First-principles data

* VRh [Cmmm]: PET-OMat-S (machine-learned potential) mean atomic volume 13.7 Å3/atom; vs expt.: VRh (P4/mmm): volume = 13.58 Å³/atom (diffraction)